Calculated properties

Formula & Symmetry & Case & Functional & Result & expt. \\
\hline
(011)-oriented Ti$_{6}$MnRu$_{5}$ surface & Immm & nonmagnetic calculation & r²SCAN & surface energy 3.04 J/m² & - \\
Mn3GeN & I4/mcm & - & r²SCAN & calculated band gap 0.00 eV & - \\
tephroite (Mn$_{2}$SiO$_{4}$) & - & - & HSE06 & calculated least direct gap 3.78 eV; density 4.13 g/cm³; energy above competing phases -25 meV/atom & density 4.044 g/cm³ (tephroite) \\
V5Pt & C2/m & (101) surface & r²SCAN & surface energy 2.83 J/m² & - \\
Cu3Ga3SiSe8 & P-4 & - & the RPA on a reaction (on r2SCAN's orbitals) & energy to give off solid Se by the RPA 0.81 eV per Se atom & - \\
Sc2O2Se & P63/mmc & - & r²SCAN & volume 14.3 Å³ per atom & - \\
ScWO$_{4}$ & Cmmm & - & r2SCAN+U & volume 11.7 Å³ per atom & - \\
La$_{2}$MgNiO$_{6}$ & R-3 & - & HSE06 & Young's modulus in HSE06 195 GPa; shear modulus in HSE06 74 GPa; bulk modulus 167.7 GPa & - \\
(112)-oriented AgTaF$_{6}$ surface & P4$_{2}$/mcm & - & r2SCAN+rVV10 & surface energy 0.29 J/m² & - \\
Na4Al3Si3O12(OCN) & Ccc2 & - & r²SCAN & density 2.27 g/cm³; energy above competing phases 10 meV/atom; cohesive energy 5.81 eV/atom & - \\
PH$_{4}$Br & P4/nmm & - & r2SCAN+rVV10 & energy of formation -0.23 eV per atom & formation enthalpy -30.5 kcal/mol (298 K) \\
C6H12PN3 & R3m & - & diffusion Monte Carlo on cohesion (with LDA's fixed nodes) & cohesive energy by diffusion Monte Carlo 4.24 eV per atom & - \\
RbNaCdO$_{2}$ & C2/c & - & HSE06 & calculated band gap 2.57 eV & - \\
Bi$_{2}$AsS$_{2}$ & C2/m & - & r2SCAN+rVV10 & shear modulus 23 GPa; Young's modulus 57 GPa & - \\
CoRh & P4/mmm & - & r2SCAN with spin-orbit coupling in second variation & orbital moment of the most magnetic atom in r2SCAN 0.082 μB & - \\
(110)-oriented Heusler Co$_{2}$FeGe surface & Fm-3m & - & r²SCAN & work function 4.74 eV & - \\
Ni$_{3}$Rh$_{4}$ & I4/mmm & - & r²SCAN & shear modulus 116 GPa; Young's modulus 296 GPa & - \\
Y$_{2}$Co$_{7}$B$_{3}$ & P6/mmm & - & r²SCAN & largest atomic moment 1.96 μB; magnetisation 0.48 T; size of the spin polarisation at Fermi level 61 %; lead of parallel spins over the best other order 5 meV per magnetic atom & ordered moment 1.66 μB (for Co, Co 2c site, neutron diffraction), saturation moment per atom 0.1767 μB (polycrystal, 4.2 K, magnetisation to 9 T) \\
ScTi3N4 & R-3m & double counting: following, bands: r2scan, kelvin: 600 & r2SCAN+DMFT at 600 K, paramagnetic & paramagnet's gap by DMFT 0.0 eV; mass enhancement by DMFT 1.17; electronic heat capacity coefficient γ by DMFT, per formula unit 8.4 mJ/(mol K²); lasting local moment by DMFT 0.09 μB; instantaneous local moment by DMFT 1.417 μB & - \\
Sr3ZnNb2O9 & P-3m1 & (10-11) surface & r²SCAN & surface energy 1.07 J/m² & - \\
SrO2 & Immm & (201) surface & r²SCAN & ionization potential 3.97 eV & - \\
La3Ni2In3 & C2/m & - & r2SCAN+DMFT at 600 K with a fixed double counting, paramagnetic & paramagnet's gap by DMFT 0.0 eV; mass enhancement by DMFT 1.07; largest instantaneous local moment along one axis by DMFT 0.98 μB; paramagnet's largest lasting local moment along one axis by DMFT 0.05 μB & - \\
Ca3BN3 & P4/mmm & - & HSE06 & calculated band gap 1.33 eV & - \\
chalcopyrite ZnSiAs$_{2}$ & - & - & HSE06 & net moment 0.00 μB per atom & - \\